First-principles data

Compound; Symmetry; System; Functional; Remark; Result; experimental value
SnTeS₄; P2/m, no. 10; -; rVV10; -; lowest optical phonon at the zone centre (negative if imaginary) 62.65 cm⁻¹; -
Ga₂In₂ScN₅; R3m, no. 160; -; r²SCAN+D3(BJ); -; hole mass (harmonic mean over directions) 0.462 m_e; -
In3AlN3As; Cm; -; PBEsol; -; density of states within about 0.2 eV of the Fermi level 0.120 states/eV per atom; -
D019 Zr₃Al; -; -; r²SCAN+SOC; -; density of states within about 0.2 eV of the Fermi level 0.809 states/eV per atom; -
AuBaGe; P6̄m2, no. 187; -; PET-OMat-S (machine-learned potential); -; lowest optical phonon at the zone centre (negative if imaginary) 54.76 cm⁻¹; -
CoRu₂Mo; P4/mmm, no. 123; -; r2SCAN; -; formation energy 0.1 eV/atom; -
ScAuO2; P63/mmc; +1% biaxial strain in the (0001) plane, other dimensions held; LAK; -; hole mass (harmonic mean over directions) 0.669 m_e; -
AlGa₂InO₆; R3̄, no. 148; (0001) plane strained biaxially by +0.75%; DD-RSH-CAM; -; calculated band gap 5.8 eV; -
Sr5MgSe6; C2/m; -; PBEsol; -; volume 28 Å³/atom; -
post-perovskite MgGeO₃; Cmcm, no. 63; -; PET-OMat-S (machine-learned potential); -; volume 9 Å³/atom; MgGeO3 (C2/c): volume = 10.88 Å³/atom (293 K, diffraction)
Hf₄N₂AsSb; P6̄m2, no. 187; -; PBEsol; -; volume 16 Å³/atom; -
BaPdInSi2; I4mm; -; SG4; -; volume 22 Å³/atom; -
Ga₂La₃; I4/mmm, no. 139; (001) plane strained biaxially by -1.5%; r2SCAN; -; "lattice constant a 3.801 Å; lattice constant c 19.51 Å; density 6.553 g/cm³; mean distance to the nearest neighbour 3.211 Å; shortest distance from La to its first shell of neighbours 3.185 Å; longest distance from La to its first shell of neighbours 4.163 Å"; -
TiZr₃O₈; P4̄3m, no. 215; +1.6% biaxial strain parallel to (001), zero out-of-plane strain; TASK; -; calculated smallest direct gap 4.298 eV; -
TcBa₂H₇; Cm, no. 8; -; HSE06; -; formation energy -0.5 eV/atom; -
Cd₂ZnMgTeSe₃; Cm, no. 8; -; PBEsol+D3(BJ); -; hole mass (harmonic mean over directions) 0.237 m_e; -
MgOF; C2/m, no. 12; -; PBEsol+D3; -; volume 10 Å³/atom; -
In5P2Sb3; I-4m2; -; r2SCAN; -; "density 5.331 g/cm³; mean distance to the nearest neighbour 2.693 Å; lattice constant a 4.453 Å; lattice constant c 31.45 Å; mean distance from the In site to its 4 nearest neighbours 2.729 Å"; -
CdS; I4/m, no. 87; -; PBEsol; -; lowest optical phonon at the zone centre (negative if imaginary) 34.11 cm⁻¹; -
SnCsH; Ama2, no. 40; -; PET-MAD-S 1.6 (machine-learned potential); -; lowest optical phonon at the zone centre (negative if imaginary) 33.37 cm⁻¹; -
Ti3MoN2; Imma; -; MACE-MPA-0 (machine-learned potential); -; bulk modulus 232 GPa; -
Pb₂As₂STe₄; R3m, no. 160; -; rVV10; doubtful: the gap is so narrow that the bands may be inverted; hole mass (harmonic mean over directions) 0.216 m_e; -
VCuSe2; P63mc; -; PET-OMat-S (machine-learned potential); -; formation energy -0.4 eV/atom; -
NiRh₂LaB; P4/mmm, no. 123; -; LDA; -; volume 14 Å³/atom; -